DFT results

r2SCAN+rVV10 predicts that LiSc2Os in Fm-3m has a K0 of 105 GPa. In the lab, La2Mn2O3Se2 (I4/mmm) shows an optical gap of 1.38 eV (powder, absorption onset). HSE06 gives La2Mn2O3Se2 in I4/mmm a calculated minimum vertical gap between the valence and conduction bands of 3.04 eV and a calculated SOC-corrected band gap of 2.50 eV. r2SCAN gives barium tungsten nitride (Ba2W2N5) in C2/m, #12 a net spin moment of 0.00 μB/atom. optB86b-vdW predicts that PbBi4Te7 in P-3m1 has a mean atomic volume of 34.6 Å³ per atom. r2SCANh predicts that Hg7Zn24GeS32 in Cm, #8 has a calculated SOC-corrected band gap of 1.70 eV, a mass per unit volume of 5.03 g/cm3 and a decomposition energy (negative if stable) of 34 meV per atom. r2SCAN gives ScV2Al4 in I4/mmm an energy cost of the most favourable interchange of two atoms of different species of 1.77 eV. HSE06 gives ordered Bi2Se0.5S2.5 in C2/m, #12 a calculated minimum vertical gap between the valence and conduction bands of 1.03 eV and a calculated SOC-corrected band gap of 0.43 eV. optB86b-vdW predicts that TlAl15As16S48 in Cm, #8 has a calculated band gap Eg of 0.95 eV. r2SCAN gives an intermetallic ZrPt2In7(114) slab in I4/mmm, #139 a vacuum work function of 4.19 eV. r2SCAN, initial state alone gives palladium telluride (Pd2Te) in Pnma, #62 (element: Pd) a mean initial-state Pd 3d5/2 core-level binding energy of 335.41 eV and a span of 3d5/2 core-level energies over all palladium sites without final-state effects of 0.44 eV. r2SCAN predicts that neutral V(Pt) in calcium platinum germanide (Ca3Pt2Ge3) in Cmcm, #63 (Pt-rich) has a formation energy of 2.60 eV. Experimentally, ZrTiO4 (Pbcn) has a formation enthalpy of -2024.1 kJ/mol, or -3.4964 eV/atom (298 K). HSE06 predicts that ZrTiO4 in P2/c has a formation enthalpy of -3.38 eV atom⁻¹.